DFT results

PBEsol run on AlAsO4 (#20) finished: atomic volume = 15 A^3/atom; vs experiment: AlAsO4 (P3121): volume 13.68 Å³/atom (diffraction)
PBEsol run on ScFe2CoC (#123) finished: N(E) within ~0.2 eV of E_F = 0.844 states/eV per atom, spin polarization near the Fermi level = 3.53 %, highest spin moment of any atom = 0.291 Bohr magnetons
PET-OMAD-S (machine-learned potential) run on AlSc2CSn (#123) finished: C44 = 78.32 GPa, polycrystalline Poisson's ratio ν (Hill average) = 0.226, isotropic aggregate V_P = 6.320 km/s, polycrystalline shear wave velocity = 3.760 km/s, θ_D^el = 485.5 K
mBJ run on Li7TaO6 (R3) (remark: doubtful) finished: conduction-band effective mass = 4.65 m_e
PBEsol run on Fe5CoRh2 (#131) finished: atomic volume = 12 A^3/atom
HSE06 run on NbCo4Pt (#216) finished: net magnetic moment μ = 1.1 μ_B/atom
r2SCAN+rVV10 run on GaAl5P4As2 (#8), under biaxial strain of +2% in the (001) plane finished: m_h* (harmonic average over directions) = 0.373 m_e
TASK run on ordered Al0.25In0.5Ga0.25N (#82) finished: computed E_g (direct) = 1.917 eV
PBEsol run on RuPtAg2Al4 (#99) finished: C33 = 180.2 GPa, C44 = 76.15 GPa, polycrystalline Poisson's ratio ν (Hill average) = 0.324, isotropic aggregate V_P = 5.085 km/s, polycrystalline shear wave velocity = 2.597 km/s, θ_D^el = 353.2 K
evGW@r2SCAN run on C14H8Se2 (P21/c), +2% biaxial strain in the (100) plane finished: computed VBM–CBM gap = 4.7 eV
LAK run on ordered Hf0.5Zr0.5Se3 (#6) (remark: doubtful: it includes the strain energy of another functional's geometry) finished: E_form = -1.1 eV per atom
BEEF-vdW run on Ti3Au3Zn3Al2Ga (#2), P-1 ordering, 44% unlike pairs (remark: doubtful: it includes the strain energy of another functional's geometry) finished: energy measured from that of the P-1 ordering with an unlike-pair fraction of 67% = -1.143 meV atom⁻¹
HISS run on Zr3NbFe2 (#123) finished: computed VBM–CBM gap = 0.0 eV
HSE06 run on LaGaN2 (#152) finished: computed E_g (direct) = 4.009 eV
r2SCAN run on SnGe5Se5Te (#10) finished: E_form = -0.1 eV per atom
PBEsol run on La2Hf2O7 (C2/m) finished: conduction-band effective mass = 0.52 m_e
r2SCAN run on Fe2Ru2Pt4Ni5 (Cm) finished: E_form = 0.0 eV per atom
HSE06 run on SrCd2Au2Al2 (#166) finished: E_form = -0.4 eV per atom
r2SCAN run on LiAlZr2O6 (Pmm2) finished: E_form = -3.1 eV per atom
MS0 run on hexagonal ZrO (#189) finished: N(E) within ~0.2 eV of E_F = 0.028 states/eV per atom
PBEsol run on Lu4SiSe3 (#139) finished: atomic volume = 22 A^3/atom
PBEsol run on V3SnO8 (P2), +0.75% biaxial strain in the (100) plane finished: net magnetic moment μ = 0.2 μ_B/atom
r2SCAN run on Sr2PtAuGa12 (#139), +3% biaxial strain in (100), no Poisson relaxation finished: average distance from each atom to its closest neighbor = 2.694 Å, minimum first-shell distance around Au = 2.712 Å, maximum distance from Au to its first-shell neighbors = 2.712 Å
PET-OMat-S (machine-learned potential) run on Cr6FePd5 (#71) (remark: without LO-TO splitting) finished: highest Γ-point phonon frequency = 242 cm-1